{"formula": "W2HI2Br3", "sg": "#40", "xc": "r2SCAN+U+rVV10", "ΔEf [eV/atom]": -0.23}
{"formula": "RbKZrF6", "sg": "R3", "xc": "r2SCAN", "mass per unit volume [g/cc]": 2.90, "E_coh per atom [eV/atom]": 5.04}
{"formula": "SrCuScS3", "sg": "#63", "xc": "r2SCAN", "magnetic moment [μB/atom]": 0.00}
{"formula": "Heusler Ru2TiGa", "sg": "#225", "xc": "PBE", "magnetic moment [μB/atom]": 0.00}
{"formula": "Zn2GaZr2N5", "sg": "R3m", "xc": "evGW0", "calculated bandgap energy [eV]": 3.16}
{"formula": "β-PdCl2", "lab value": "PdCl2 (phase not stated): formation enthalpy -45.4 kcal/mol (298 K)", "xc": "r2SCAN+rVV10", "ΔEf [eV/atom]": -0.71}
{"formula": "TbRu3B2", "sg": "#191", "xc": "PBE", "mass per unit volume [g/cc]": 10.09, "energy above the lowest-energy combination of other phases [meV per atom]": -5, "N(EF) [per eV per atom]": 0.61}
{"formula": "Na2O2·2H2O", "sg": "#12", "xc": "r2SCAN+rVV10", "ΔEf [eV/atom]": -1.16}
{"formula": "NaInF4", "sg": "I41/amd", "xc": "HSE06", "ΔEf [eV/atom]": -2.70}
{"formula": "KBiTi2O6", "sg": "#107", "lab value": "K0.5Bi0.5TiO3 (alloy, P4mm): optical gap 3.01 eV (ceramic, direct-gap Tauc plot, UV-visible Tauc plot)", "xc": "PBE", "calculated smallest valence-to-conduction band separation at the same k-point [eV]": 2.47}
{"formula": "LaTeCl", "sg": "#129", "xc": "PBE", "mass per unit volume [g/cc]": 5.79, "energy above the lowest-energy combination of other phases [meV per atom]": -2, "E_coh per atom [eV/atom]": 4.68}
{"formula": "TmIrPt", "sg": "#74", "xc": "PBE", "bulk elastic modulus [GPa]": 189}
{"formula": "La2MgCoO6", "sg": "#148", "xc": "r2SCAN+U", "magnetic moment [μB/atom]": 0.00}
{"formula": "LaBe2H7", "sg": "#8", "xc": "HSE06", "calculated bandgap energy [eV]": 3.19}
{"formula": "ScZr2Ge2", "sg": "P4/mbm", "xc": "r2SCAN", "mass per unit volume [g/cc]": 6.32, "energy above the lowest-energy combination of other phases [meV per atom]": 40, "E_coh per atom [eV/atom]": 5.50, "N(EF) [per eV per atom]": 0.54}
{"formula": "SiO2N", "sg": "#36", "xc": "GW (G₀W₀@r2SCAN)", "calculated bandgap energy [eV]": 10.02}
{"formula": "Sc2Ti2B5C", "sg": "#164", "xc": "r2SCAN", "ΔEf [eV/atom]": -0.93}
{"formula": "CsPS3", "sg": "#20", "xc": "r2SCAN+rVV10", "ΔEf [eV/atom]": -0.83}
{"formula": "ZnAl2Te4", "sg": "#121", "xc": "r2SCAN+rVV10", "calculated bandgap energy [eV]": 1.83}
{"formula": "La2MgAl2", "sg": "#127", "xc": "r2SCAN", "mass per unit volume [g/cc]": 4.18, "energy above the lowest-energy combination of other phases [meV per atom]": 80, "E_coh per atom [eV/atom]": 3.67}
{"formula": "AgCdTaTe4", "sg": "#23", "xc": "the learned potential PET-MAD, at its own relaxed structure and not DFT's", "MLIP-relaxed volume [Å³/atom]": 35.51, "MLIP formation energy (MLIP-relaxed structures) [eV/atom]": -0.325, "MLIP energy above competing phases (MLIP-relaxed structures) [meV per atom]": 66}
{"formula": "Na3BiO4", "sg": "#13", "lab value": "band gap 2.61 eV (monoclinic, powder)", "xc": "HSE06", "calculated smallest valence-to-conduction band separation at the same k-point [eV]": 2.85, "mass per unit volume [g/cc]": 5.45, "energy above the lowest-energy combination of other phases [meV per atom]": -62}
{"formula": "Ca2RuO4", "sg": "#14", "xc": "r2SCAN", "current spin polarization P (maximized over direction) [%]": 0.0, "largest altermagnetic band splitting [eV]": 0.00, "average AM spin splitting [eV]": 0.000, "stabilization energy of the best altermagnetic state over the best non-altermagnetic state [meV per magnetic atom]": -6.3}
{"formula": "Y4FeGa12", "sg": "Im-3m", "xc": "r2SCAN", "largest atomic magnetic moment [Bohr magnetons]": 2.38, "net magnetization [T]": 0.07, "unsigned degree of spin polarisation at EF [%]": 38, "energetic preference for ferromagnetism over the lowest-lying alternative ordering [meV per magnetic atom]": 39}
{"formula": "epsilon-TaN", "sg": "#189", "xc": "r2SCAN", "magnetic moment [μB/atom]": 0.00}
{"formula": "CsYZnSe3", "sg": "#63", "lab value": "optical gap 2.41 eV (orthorhombic, (010) face)", "xc": "HSE06", "calculated bandgap energy [eV]": 3.11}
{"formula": "CoCr2O6", "sg": "#136", "xc": "r2SCAN+U", "mass per unit volume [g/cc]": 5.22, "energy above the lowest-energy combination of other phases [meV per atom]": 69, "N(EF) [per eV per atom]": 0.14}
{"formula": "AgAsO3", "sg": "#12", "xc": "r2SCAN", "magnetic moment [μB/atom]": 0.00}
{"formula": "WOCl3", "sg": "#2", "xc": "r2SCAN+rVV10", "magnetic moment [μB/atom]": 0.00}
{"formula": "c-Zr3N4", "sg": "I-43d", "xc": "PBE", "ΔEf [eV/atom]": -1.48}
{"formula": "CaTeO3", "sg": "P41", "lab value": "CaTeO3 (P-1): volume 16.44 Å³/atom (250 K, diffraction)", "xc": "r2SCAN", "V/N [Å³/atom]": 15.8}
{"formula": "EuAuP", "sg": "#194", "xc": "r2SCAN", "mass per unit volume [g/cc]": 9.55, "E_coh per atom [eV/atom]": 4.06, "N(EF) [per eV per atom]": 0.23}